Computed values

With HSE06, we obtain for C2 Cu1 Li1 V4 (space group No. 187) a calculated E_gap of 0.00 eV.

Calculations on B2 C2 Lu1 (space group No. 127) with SCAN yield a DOS within ~0.2 eV of E_F of 0.155 states/eV per atom.

Calculations on rock-salt HfN (space group No. 225) (+2% isotropic strain within the (111) plane) with HSE06 yield a volume of 11.8 Å^3/atom. Experimentally, unstrained HfN (Fm-3m) has a volume of 11.53 Å³/atom (diffraction).

With optB86b-vdW, we obtain for Mg2Nb2O7 (space group C2/m) a calculated min. direct gap of 3.564 eV.

With r2SCAN+D4, we obtain for Sr3BPO3 (space group P63/mmc) a wavenumber of the lowest-lying optical phonon at the Brillouin zone centre (negative if imaginary) of 63.04 1/cm, a mean clamped-ion dielectric constant of 4.386, a n_avg (long-wavelength limit, mean over directions) of 2.094 and a birefringence (n_e − n_o) of -0.086.

With PBEsol, we obtain for Ag1 Bi1 O1 Te1 (space group No. 67) (under 1.5 GPa) a wavenumber of the lowest-lying optical phonon at the Brillouin zone centre (negative if imaginary) of -36.57 1/cm.

Calculations on Bi1 Cu1 S4 Zr1 (space group No. 74) (under 2 GPa) with HSE06 yield a calculated min. direct gap of 1.048 eV.

Calculations on Cd2MnS3 (space group P63mc) (on the lattice of Cd2ZnS3) with PBEsol yield a total magnetic moment per atom of 0.83 Bohr magnetons per atom.

Calculations on Ti2CoAl3 (space group R-3m) (at 8 GPa) with SevenNet-l3i5 (machine-learned potential) yield a volume of 14.0 Å^3/atom.

Calculations on In1 Sn2 Y1 (space group No. 123) with r2SCAN yield a volume of 25.5 Å^3/atom.

Calculations on Cd1 Pb4 S3 Se2 (space group No. 160) with AM05 (remark: doubtful) yield an effective mass of electrons of 0.15 m₀.

Calculations on ordered Si0.625Ge0.375 (space group No. 215) with TPSS (remark: doubtful: it includes the strain energy of another functional's geometry) yield an E_f of 0.03 eV/atom.

Calculations on Dy2 Ni2 Te1 (space group No. 187) with PBEsol yield a calculated E_gap of 0.00 eV.

Calculations on 1T-PtS2 (+1.5% isotropic strain within the (10-10) plane) with optB88-vdW yield a ΔE vs. the undeformed cell of 2.913 meV per atom and an avg. in-plane stress (+ = tension) of 1.581 GPa.

With optB86b-vdW, we obtain for Cu2 Sr1 (space group No. 227) a calculated E_gap of 0.00 eV.

Calculations on SnGeSi (space group Imm2) with LDA yield a volume of 24.4 Å^3/atom.